First-principles data

Cd2HgS2Se in Cm, no. 8 by PBE => theoretical smallest direct gap 0.261 eV
MgZnO2 in I-42d, -0.5% biaxial strain in the (100) plane by PBE+D3 => energy relative to the unstrained cell 0.124 meV/atom, mean in-plane stress, positive in tension -0.387 GPa
CdZn3O4 in P3m1, on the lattice of MgZn3O4 by PBE+D3 => theoretical smallest direct gap 0.204 eV [expt.: CdZn3O4 (alloy, P63mc): band gap 2.46 eV (film, near-band-edge luminescence)]
VW2MoS8 in P3m1, at 1 GPa by PBE => density of states within about 0.4 eV of the Fermi level 0.155 states/eV per atom, spin polarisation near the Fermi level -21.29 %, largest spin moment on one atom 0.822 μB
Au2CuIS3Te in Cm, no. 8 by PBE => shear modulus (Hill average) 6.89 GPa, Young's modulus (Hill average) 18.31 GPa
2H delafossite AlAuO2, under biaxial strain of +1% in the (0001) plane by PBEsol => volume 11.4 Å³ per atom
HgSn3S4 in R-3m by PBE => density 5.891 g/cm³, mean distance to the nearest neighbour 2.879 Å, lattice constant a 4.111 Å, lattice constant c 39.57 Å, mean distance from the Hg site to its 6 nearest neighbours 2.852 Å
Pt3S5Se, 2D sheet by GFN1-xTB (tight binding) => theoretical band gap 1.43 eV
ordered GeTe0.5Se0.5 in R3m, no. 160 by PBEsol (remark: doubtful) => hole mass (harmonic mean over directions) 0.098 m_e
CuO2Sn in P4mm, no. 99 by PBE+D3(BJ) => density 5.885 g/cm³, mean distance to the nearest neighbour 2.035 Å, lattice constant a 3.859 Å
CoHoSn in Pnma, no. 62 by PBE => lattice constant a 7.237 Å, lattice constant b 4.581 Å, lattice constant c 7.302 Å
rock-salt lead selenide in Fm-3m, no. 225 by PW91 => energy of formation -0.58 eV per atom [expt.: formation enthalpy -102.9 kJ/mol (298 K)]
HfO8TiV2 in Imm2, no. 44, under biaxial strain of -0.8% in the (001) plane by PBE+rVV10L => net moment 0.17 μB per atom
AsIn3P2 in I-4m2, no. 119 by PET-OMat-S (machine-learned potential) => volume 27.5 Å³ per atom
F3Mo2P3 in Cmmm, no. 65, pressure: 1.5 GPa by PET-MAD-S 1.6 (machine-learned potential) => volume 20.0 Å³ per atom
FHg2ScSe3 in P-6m2, no. 187 by PBEsol => density of states within about 0.2 eV of the Fermi level 0.133 states/eV per atom